Computed values

NaKSe in #129 | r²SCAN (remark: doubtful) | orientationally averaged effective hole mass (harmonic average): 1.428 mₑ
Sc4BiSe3 in Pmmm, +1.2% uniaxial strain along [010] | HSE06 | calculated electronic band gap: 0.00 eV
RuO4 in C2/c, at 2 GPa | HSE06+D3 | unit-cell parameter a: 9.033 Å | unit-cell parameter b: 4.307 Å | cell length c: 8.256 Å | crystallographic density Dx: 3.822 g cm⁻³ | mean nearest-neighbor separation: 1.668 Å | minimum distance from Ru to its nearest neighbors: 1.668 Å; vs observed: RuO4 (monoclinic, C2/c) at ambient pressure: density 3.29 g/cm³ (relative density)
ordered Sn0.75Ge0.25Se2 in #164 | r²SCAN (remark: doubtful: it includes the strain energy of another functional's geometry) | E_f: -0.35 eV/atom
KSrHfNbO6 in F-43m | HSE06 | average volume per atom: 13.2 Å3/atom
Zr4TiN5 in C2/m | PBEsol | E_f: -1.50 eV/atom
Re2YLaCSi2 in #8 | HSE12 | calculated electronic band gap: 0.00 eV
alpha-SnSe | r2SCAN+rVV10 | unit-cell parameter a: 11.60 Å | unit-cell parameter b: 4.131 Å | cell length c: 4.573 Å | crystallographic density Dx: 5.994 g cm⁻³ | mean nearest-neighbor separation: 2.756 Å | minimum distance from Sn to its nearest neighbors: 2.756 Å; vs observed: a = 11.501, b = 4.153, c = 4.445 Å (orthorhombic Pnma layered, 295 K, earlier experimental crystal structure, on the paper's own axes), density 6.18 g/cm³ (orthorhombic distorted rock salt, 300 K)
In2Pu in #227 | rMS-RPBEl | calculated electronic band gap: 0.00 eV
Ti2HfSe6 in #12, ε_biax = -2.4% in the (001) plane | HSE06 (remark: doubtful) | calculated Eg^dir: 0.642 eV
ZnGeTe in #156, at the lattice parameters of HgGeTe | LDA | elastic stiffness coefficient c11: 33.55 GPa | elastic stiffness coefficient c12: -4.40 GPa | elastic stiffness coefficient c13: -4.20 GPa | elastic stiffness coefficient c33: 17.20 GPa | elastic stiffness coefficient c44: -20.22 GPa
BiZnSrSb in #139 | PBEsol | average volume per atom: 27.7 Å3/atom
ordered Zr0.5Ti0.5Te3 in #2 | r2SCAN+D3(BJ) | E_f: -0.70 eV/atom
ordered Al0.5Ga0.5Te in #8 | HSE06+D3 | calculated Eg^dir: 1.865 eV | orientationally averaged effective hole mass (harmonic average): 0.327 mₑ
HgAg2GeS4 in #121 | evGW@r2SCAN | calculated Eg^dir: 1.247 eV
SO3 in P21/c, +4.5% shear strain between [001] and [010] | PET-OMat-S+D3(BJ) (machine-learned potential) | strain energy Es: 0.730 meV per atom | shear stress: 0.309 GPa
RhIrMnV in #47 | PET-OMat-S (machine-learned potential) (remark: without LO-TO splitting) | highest phonon wavenumber at q = 0 (without LO–TO splitting): 238 1/cm
ordered SnS0.2Te0.8 in #44, P = 2 GPa | SG4 | average volume per atom: 28.3 Å3/atom
LiRb2AsF6 in #225, uniaxially strained by -3.6% along [001], zero transverse strain | HSE06+BSE | binding energy of the lowest zero-momentum exciton: 1.537 eV | lowest bright exciton energy: 4.788 eV | refractive index at 589 nm including excitonic effects: 1.693
VTe2 in P63mc, at 1 GPa | r2SCAN+rVV10 (remark: doubtful) | average volume per atom: 25.6 Å3/atom; vs observed: VTe2 (C2/m) at ambient pressure: volume 24.47 Å³/atom (diffraction)
C8H28F10N4O2Ti2 in #14 | MACE-MPA-0 (machine-learned potential) (remark: not the ground state; doubtful: it relaxed to a cell whose proportions differ from the given one's by over 8%) | average volume per atom: 10.6 Å3/atom; vs observed: volume 8.26 Å³/atom (293 K, diffraction)
C7H7IO4 in #2 | SevenNet-0+D3(BJ) (machine-learned potential) (remark: doubtful: it relaxed to a cell whose proportions differ from the given one's by over 8%) | E_f: -0.56 eV/atom
La2Zn5Al3 in P-4m2, at 1.5 GPa | r²SCAN (remark: doubtful) | near-Fermi-level density of states (DOS, window half-width ≈ 0.2 eV): 0.364 states/eV per atom
AuPdTi in #107 | HSE06 | calculated electronic band gap: 0.00 eV
Pt3SSe3Te2 in #8, ε_biax = +1% in the (001) plane | rMS-RPBEl | near-Fermi-level density of states (DOS, window half-width ≈ 0.2 eV): 0.296 states/eV per atom
AlNiMnNb in #216 | HSE06 | calculated electronic band gap: 0.00 eV
C14H14Cl2CdN2O in #2 | PBEsol+D3(BJ) (remark: doubtful) | CBM effective mass: 7.77 mₑ
PbZnSSe in P63mc | r²SCAN | calculated Eg^dir: 1.911 eV
ScSb3Se4Te2 in #8 | rev-vdW-DF2 | E_f: -0.54 eV/atom
SiC in #194 | N12 | calculated electronic band gap: 1.00 eV; vs observed: SiC (4H polytype, P63mc): band gap 3.26 eV
C4H4FN3O in P21/c, at 4 GPa | HSE06+D3 | calculated Eg^dir: 4.381 eV
Cu4SnGeTe6 in Cm, +1% uniaxial strain along [010] | PBEsol | near-Fermi-level density of states (DOS, window half-width ≈ 0.4 eV): 0.243 states/eV per atom | strain energy Es: 0.538 meV per atom | uniaxial stress σ (positive in tension): 0.649 GPa